antiperovskite AgMn3N (#221); GGA-PBEsol (remark: not the ground state; without LO-TO splitting); highest Γ-point phonon frequency: 566 cm-1
cassiterite (tin(IV) oxide), uniaxially strained by -3% along [001], zero transverse strain; GGA-PBEsol (remark: without LO-TO splitting); highest Γ-point phonon frequency: 769 cm-1 [experiment: unstrained SnO2 (rutile, P42/mnm): highest zone-centre phonon 779.2 cm⁻¹ (powder, Raman)]